Computed values

Calculations on TiCoMoAl [F-43m] with PBE yield a mass density of 6.579 g/cm3, a mean nearest-neighbour (NN) spacing of 2.660 Å, a cell length a of 6.144 Å and a mean distance between the cobalt site and the 8 closest atoms of 2.660 Å. In the lab, MnPtSn (F-43m) shows a = 6.25 Å (cubic half-Heusler, 300 K, powder XRD). With PBEsol, we obtain for half-Heusler MnPtSn [F-43m] a mass density of 10.68 g/cm3, a mean nearest-neighbour (NN) spacing of 2.650 Å, a cell length a of 6.120 Å and a mean distance between the tin site and the 4 closest atoms of 2.650 Å. With PBEsol, we obtain for trigonal Al6N5Sb [P3m1, No. 156] a mass density of 3.813 g/cm3, a mean nearest-neighbour (NN) spacing of 1.965 Å, a cell length a of 3.105 Å, a lattice parameter c of 18.44 Å and a mean distance between the antimony site and the 4 closest atoms of 3.018 Å. Calculations on hexagonal Ni4GePt [P-6m2, No. 187] with r2SCAN yield a mass density of 11.53 g/cm3, a mean nearest-neighbour (NN) spacing of 2.402 Å, a cell length a of 4.087 Å, a lattice parameter c of 5.004 Å and a mean distance between the platinum site and the 11 closest atoms of 2.557 Å. Experimentally, In2O (phase not stated) has a density of 6.99 g/cm³. Calculations on In2O [Pn-3m] with PBE yield a mass density of 6.001 g/cm3, a mean nearest-neighbour (NN) spacing of 2.226 Å, a cell length a of 5.142 Å and a mean distance between the indium site and the 2 closest atoms of 2.226 Å. Calculations on ZrSi3Ge4 [Pm] with PBE yield a mass density of 4.895 g/cm3, a mean nearest-neighbour (NN) spacing of 2.456 Å, a cell length a of 6.398 Å, a b of 3.863 Å, a lattice parameter c of 6.434 Å and a conventional unit cell angle β of 96.29 degrees. Experiment gives HfSrO3 (Pm-3m) a = 4.08 Å (perovskite, cubic perovskite cell). Experiment gives HfSrO3 (perovskite) a density of 7.74 g/cm³ (from unit-cell volume). Calculations on cubic perovskite HfSrO3 with PBE yield a mass density of 7.358 g/cm3, a mean nearest-neighbour (NN) spacing of 2.241 Å, a cell length a of 4.139 Å and a mean distance between the strontium site and the 12 closest atoms of 2.926 Å. With PBEsol, we obtain for tetragonal PtFeB2 [I-4m2, No. 119] a mass density of 12.33 g/cm3, a mean nearest-neighbour (NN) spacing of 2.005 Å, a cell length a of 3.121 Å, a lattice parameter c of 15.07 Å and a mean distance between the platinum site and the 7 closest atoms of 2.334 Å. Calculations on trigonal GaAlCu2O4 [P-3m1, No. 164] with PBEsol yield a mass density of 5.726 g/cm3, a mean nearest-neighbour (NN) spacing of 1.875 Å, a cell length a of 2.912 Å, a lattice parameter c of 11.37 Å and a mean distance between the aluminum site and the 6 closest atoms of 1.930 Å. Calculations on trigonal ReMo2TiS8 [P3m1, No. 156] with PBE+D3(BJ) yield a mass density of 5.425 g/cm3, a mean nearest-neighbour (NN) spacing of 2.400 Å, a cell length a of 3.195 Å, a lattice parameter c of 23.63 Å and a mean distance between the titanium site and the 6 closest atoms of 2.398 Å. With PBE, we obtain for orthorhombic Hg2Be [Amm2, No. 38] a mass density of 10.30 g/cm3, a mean nearest-neighbour (NN) spacing of 2.557 Å, a cell length a of 3.985 Å, a b of 2.851 Å, a lattice parameter c of 23.29 Å and a mean distance between the mercury site and the 12 closest atoms of 3.289 Å. When CsO (Immm) at ambient pressure is measured, the density is 4.74 g/cm³ (powder, X-ray density). With PBE, we obtain for cubic CsO [Fm-3m, No. 225] (at a pressure of 1 GPa) a mass density of 4.851 g/cm3, a mean nearest-neighbour (NN) spacing of 2.943 Å and a minimum pair distance r_min around Cs sites of 2.943 Å.